First-principles data

| crystal | space group | case | functional | remark | result | expt. |
|---|---|---|---|---|---|---|
| Al<sub>3</sub>N<sub>2</sub>P | #44 | +1.6% (001) biaxial strain | DFT (r2SCAN) | without LO-TO splitting | highest zone-center phonon 658 cm-1 | - |
| orthorhombic tridymite (SiO<sub>2</sub>) | #20 | - | DFT (r2SCAN) | without LO-TO splitting | highest zone-center phonon 1259 cm-1 | SiO2 (rutile (stishovite), P42/mnm): highest zone-centre phonon 967 cm⁻¹ (Raman scattering) |
| ordered Mg<sub>0.25</sub>Zn<sub>0.75</sub>Te | #6 | - | hybrid DFT (HSE06) | - | volume 30 Å³/atom | - |
| Sc<sub>3</sub>Al<sub>3</sub>N<sub>2</sub>O<sub>6</sub> | #12 | - | EV93 | - | mean electronic relative permittivity 4.497; long-wavelength refractive index (mean over directions) 2.121 | - |
| ordered Sr<sub>0.5</sub>Ca<sub>0.5</sub>O | #166 | - | DFT-PBEsol | - | elastic Debye temperature 522.0 K | - |
| BaSeI | #71 | - | DFT-PBEsol | - | volume 39 Å³/atom | - |
| ordered CdSe<sub>0.5</sub>S<sub>0.5</sub> | #12 | - | DFT-PBEsol | - | density of states within about 0.2 eV of the Fermi level 0.100 states/eV per atom | - |
| Sr<sub>2</sub>AsCl | #166 | +2% (0001) biaxial strain | hybrid DFT (HSE06) | - | theoretical smallest direct gap 2.071 eV | - |
| CsCu<sub>2</sub>BiCl<sub>6</sub> | #148 | - | DFT (r2SCAN) | without LO-TO splitting | highest zone-center phonon 271 cm-1 | - |
| PtZnC<sub>4</sub>N<sub>4</sub> | #132 | - | DFT (r2SCAN) | - | formation energy 0.0 eV/atom | - |
| Ag<sub>2</sub>HgPbSTe<sub>3</sub> | #8 | - | DFT (r2SCAN) | - | mean distance from the Pb site to its 4 nearest neighbours 2.833 Å | - |
| BeZnSeTe | #25 | +0.5% uniaxial deformation along [001] | hybrid DFT (HSE06) | - | theoretical band gap 2.3 eV | - |
| Sb<sub>2</sub>OSe<sub>2</sub> | #36 | - | SevenNet-l3i5 (machine-learned potential) | - | volume 25 Å³/atom | - |
| Hg<sub>2</sub>BeSSe<sub>2</sub> | #156 | - | DFT (r2SCAN) | - | volume 24 Å³/atom | - |
| Na4OI2 | I4/mmm | - | r²SCAN0 | - | theoretical smallest direct gap 4.787 eV | - |
| Si<sub>6</sub>GeCSn<sub>4</sub> | #5 | - | OFR2 | - | density of states within about 0.4 eV of the Fermi level 0.127 states/eV per atom | - |
| Cs<sub>4</sub>Au<sub>2</sub>BiSb | #38 | - | DFT-PBEsol | - | transverse speed of sound in a polycrystal 0.857 km/s; elastic Debye temperature 82.96 K | - |
| CuGaC<sub>4</sub>PN<sub>3</sub> | #160 | - | DFT-PBEsol | - | mean electronic relative permittivity 3.005; long-wavelength refractive index (mean over directions) 1.734; birefringence (extraordinary less ordinary index) 0.228 | - |
| Nb<sub>2</sub>Au<sub>3</sub> | #69 | - | hybrid DFT (HSE06) | - | theoretical band gap 0.0 eV | - |
| Sn<sub>2</sub>WMoSe<sub>8</sub> | #156 | - | hybrid DFT (HSE06) | - | theoretical band gap 0.0 eV | - |
| Ba<sub>2</sub>PbSnSe<sub>3</sub>S | #6 | -1% uniaxial deformation along [001] | DFT-PBEsol | - | lattice constant a 7.679 Å; lattice constant b 4.419 Å; lattice constant c 7.647 Å; density 5.907 g/cm³; mean distance to the nearest neighbour 3.018 Å; longest distance from Se to its first shell of neighbours 3.260 Å | - |
| MnFeCo<sub>2</sub>Ni<sub>6</sub> | #6 | - | r²SCAN+rVV10 | - | volume 11 Å³/atom | - |
| PdHgF<sub>6</sub> | #148 | - | DFT-PBEsol | without LO-TO splitting | highest zone-center phonon 562 cm-1 | - |
| TiReS3Se | P3m1 | - | r²SCAN+D3(BJ) | - | density of states within about 0.2 eV of the Fermi level 0.514 states/eV per atom; spin polarisation near the Fermi level 63.88 %; largest spin moment on one atom 0.469 μB | - |